Crystal & Space group & Case & experiment & Method & Remark & Result \\
\hline
GaAl3As3Sb(010) & Cm & 6.1 Å thick film & - & PBE+D3(BJ) & - & ionization energy 5.01 eV \\
In3GaP4 & P1 & Ti_In (site 3 of 3), 1-in-12 replacement & - & r2SCAN meta-GGA & - & net μ_spin per cell 1 Bohr magnetons; largest local spin magnetic moment μ_spin 0.708 Bohr magnetons \\
Si5Ge3 & P-43m & - & - & DFT (PBE) & - & highest zone-center phonon frequency of the computed cell 451.0 1/cm \\
VMnB2 & Amm2 & - & - & MACE-MPA-0 (machine-learned potential) & - & lowest ω_opt(Γ) (< 0 if imaginary) 189.4 1/cm \\
SrAlGeH & P3m1 & (11-20) surface, 6.4 Å film & - & PET-OMAD-S (machine-learned potential) & - & surface formation energy 0.97 J/m2 \\
In2S2Se(100) & C2 & 9.9 Å thick film & - & rVV10 & doubtful: it includes the strain energy of another functional's geometry & surface formation energy 0.47 J/m2 \\
Ga6As2SbP3 & Cm & - & - & B3LYP+D3(BJ)-ATM & doubtful: it includes the strain energy of another functional's geometry & ΔH_mix relative to Ga3AsSb2 (Cmc21) and Ga3AsP2 (Cmc21) 26.06 meV atom⁻¹ \\
MgZn3I8 & P-3m1 & - & - & rev-vdW-DF2 & - & effective mass of electrons 0.50 m_e \\
HfZr3N4 & Pm-3m & neutral Hf_Zr, supercell of 32 atoms & - & DFT (PBEsol) & - & N(E) within ~0.4 eV of EF 0.303 states/eV per atom \\
MgGaN & P4/nmm & (100) surface, 7.9 Å film & - & DFT (PBEsol) & - & mean NN distance 1.931 Å; geometric slab thickness excluding atomic radii 6.744 Å; shortest interatomic contact 1.797 Å \\
MgZnO2(11-20) & R-3m & 7.5 Å thick film & - & DFT (PBEsol) & - & ionization energy 4.71 eV \\
Al4Sb3As & P-43m & - & - & HSE06 hybrid DFT & - & theoretical Eg 1.43 eV \\
Si3C2Ge & Imm2 & (100) surface, 6.2 Å film & - & DFT (PBEsol) & - & electron affinity χ 4.78 eV \\
α-zirconium(0001) & - & 10.2 Å thick film & - & DFT (PBE) & - & N(E) within ~0.2 eV of EF 1.589 states/eV per atom \\
wurtzite zinc monoxide(10-10) & - & 8.4 Å thick film & ionisation energy = 7.82 eV ((10-10) face) & RPBE+D3 & - & ionization energy 5.59 eV \\
Mg2ZnO3 & P2_1/m & - & - & r2SCAN meta-GGA & - & bulk modulus 175 GPa \\